{"formula": "ZrCoH3", "sg": "Cmcm, no. 63", "xc": "r²SCAN", "volume [Å³ per atom]": 8.0}
{"formula": "K3TmSc2S6", "sg": "C2/m, no. 12", "xc": "r²SCAN", "volume [Å³ per atom]": 23.7}
{"formula": "Rh2WGa", "sg": "P4/mmm, no. 123", "xc": "r²SCAN", "volume [Å³ per atom]": 14.0}
{"formula": "VFeB", "sg": "Pmma, no. 51", "xc": "r²SCAN", "volume [Å³ per atom]": 9.5}
{"formula": "C20H14ClNO4", "sg": "P-1, no. 2", "xc": "r2SCAN+rVV10", "volume [Å³ per atom]": 9.9}
{"formula": "CsThMo2O8Cl", "sg": "P21/c, no. 14", "experiment": "volume = 18.84 Å³/atom (100 K, diffraction)", "xc": "r²SCAN", "volume [Å³ per atom]": 19.4}
{"formula": "Ga2CrNpO8", "sg": "Cmmm, no. 65", "xc": "r²SCAN", "volume [Å³ per atom]": 10.8}
{"formula": "ReOF4", "sg": "C2/c, no. 15", "experiment": "volume = 14.83 Å³/atom (diffraction)", "xc": "r2SCAN+rVV10", "volume [Å³ per atom]": 13.6}
{"formula": "BaMgIn3", "sg": "I-4m2", "xc": "r²SCAN", "volume [Å³ per atom]": 29.5}
{"formula": "NdP5O14", "sg": "P21/c, no. 14", "experiment": "volume = 12.81 Å³/atom (180 K, diffraction)", "xc": "r²SCAN", "volume [Å³ per atom]": 13.0}
{"formula": "V2CTe2", "sg": "R-3m, no. 166", "xc": "r2SCAN+rVV10", "volume [Å³ per atom]": 17.8}
{"formula": "Co(SO4)2", "sg": "C2/m, no. 12", "xc": "r2SCAN+U+rVV10", "volume [Å³ per atom]": 12.2}
{"formula": "CsRb2GeF7", "sg": "P4/mbm, no. 127", "xc": "r²SCAN", "volume [Å³ per atom]": 17.9}
{"formula": "ordered CsMg0.5Cd0.5As", "sg": "P-4m2, no. 115", "xc": "r2SCAN+rVV10", "volume [Å³ per atom]": 30.5}
{"formula": "V6GaP", "sg": "Pm-3, no. 200", "xc": "r²SCAN", "volume [Å³ per atom]": 12.8}
{"formula": "SrPdPtP", "sg": "Imm2", "xc": "r²SCAN", "volume [Å³ per atom]": 21.0}